CsCl-type CsBr was studied in HSEsol, where its cell volume per atom equals 38.4 Å³ per atom.

As measured, ZrRu (Pm-3m) has a volume of 17.21 Å³/atom (diffraction). B2 ZrRu (Pm-3m) was studied in r²SCAN0, where its cell volume per atom equals 17.2 Å³ per atom.

As measured, KInS2 (C2/c) has a volume of 27.91 Å³/atom (diffraction). Within rev-vdW-DF2, KInS2 (C2/c) is found to have a cell volume per atom of 28.1 Å³ per atom.

In experiments on Bi2Fe4O9 (Pbam), the volume is 13.43 Å³/atom (diffraction). Within r²SCANh, mullite-type Bi2Fe4O9 is found to have a cell volume per atom of 13.5 Å³ per atom.

When SiP2 (Pa-3) is measured, the volume is 15.28 Å³/atom (diffraction). Within DFT-PBEsol, pyrite-type SiP2 is found to have a cell volume per atom of 15.4 Å³ per atom.

Experimentally, VSi2 (P6422) has a volume of 12.82 Å³/atom (diffraction). hexagonal VSi2 was studied in r²SCAN+D4, where its cell volume per atom equals 12.4 Å³ per atom.

Measurements on KFeO2 (Pbca) find a volume of 15.55 Å³/atom (diffraction). Within r²SCAN+U, KFeO2 (Pbca) is found to have a cell volume per atom of 15.6 Å³ per atom.

When Mg2Si (Fm-3m) is measured, the volume is 21.34 Å³/atom (diffraction). Mg2Si (Fm-3m) was studied in PET-OMat (a learned potential that was trained on PBE), at its own relaxed structure and not DFT's, where its cell volume per atom equals 21.5 Å³ per atom.

Within BEEF-vdW, chalcopyrite CdSnP2 (I-42d) is found to have a cell volume per atom of 26.6 Å³ per atom.

Measurements on PbS (Fm-3m) find a volume of 25.98 Å³/atom (200 K, diffraction). Within DFT-r2SCAN, galena (PbS) (Fm-3m) is found to have a cell volume per atom of 26.7 Å³ per atom.

Measurements on Si (Fd-3m) find a volume of 20.02 Å³/atom (diffraction). c-Si was studied in PBE0, where its cell volume per atom equals 20.1 Å³ per atom.

Within r²SCAN+rVV10, YFe3 (R-3m) is found to have a cell volume per atom of 15.6 Å³ per atom.

In experiments on KBaB5O9 (P21/c), the volume is 12.29 Å³/atom (296 K, diffraction). KBaB5O9 (P21/c) was studied in DFT (LDA), where its cell volume per atom equals 11.8 Å³ per atom.

When CaMgSiO4 (Pnma) is measured, the volume is 12.24 Å³/atom (diffraction). Within BEEF-vdW, monticellite (CaMgSiO4) is found to have a cell volume per atom of 12.6 Å³ per atom.

Within LAK, CaI2 (P-3m1) is found to have a cell volume per atom of 42.2 Å³ per atom.

Experiment gives ScFe2 (Fd-3m) a volume of 14.53 Å³/atom (diffraction). Within vdW-DF2, C14 ScFe2 is found to have a cell volume per atom of 14.8 Å³ per atom.

In experiments on Be (P63/mmc), the volume is 8.11 Å³/atom (diffraction). Be (P63/mmc) was studied in DFT-r2SCAN, where its cell volume per atom equals 7.9 Å³ per atom.

When PtHg (P4/mmm) is measured, the volume is 16.88 Å³/atom (diffraction). Within PBE0, L10 PtHg is found to have a cell volume per atom of 17.6 Å³ per atom.

Experiment gives CrC6O6 (Pnma) a volume of 15.90 Å³/atom (diffraction). CrC6O6 (Pnma) was studied in DFT-r2SCAN, where its cell volume per atom equals 15.6 Å³ per atom.

When OsTe2 (Pa-3) is measured, the volume is 21.81 Å³/atom (diffraction). OsTe2 (Pa-3) was studied in DFT (LDA), where its cell volume per atom equals 21.4 Å³ per atom.

Within revTPSS, monoclinic Cu2GeS3 (Cc) is found to have a cell volume per atom of 18.4 Å³ per atom.

Experiment gives GdB6 (Pm-3m) a volume of 9.93 Å³/atom (diffraction). GdB6 (Pm-3m) was studied in optB86b-vdW, where its cell volume per atom equals 9.9 Å³ per atom.

Experiment gives OsS2 (Pa-3) a volume of 14.79 Å³/atom (diffraction). pyrite-type OsS2 (Pa-3) was studied in DFT-PBEsol, where its cell volume per atom equals 14.6 Å³ per atom.

Measurements on SrO (Fm-3m) find a volume of 17.18 Å³/atom (diffraction). Within r²SCAN+rVV10, rocksalt SrO (Fm-3m) is found to have a cell volume per atom of 17.0 Å³ per atom.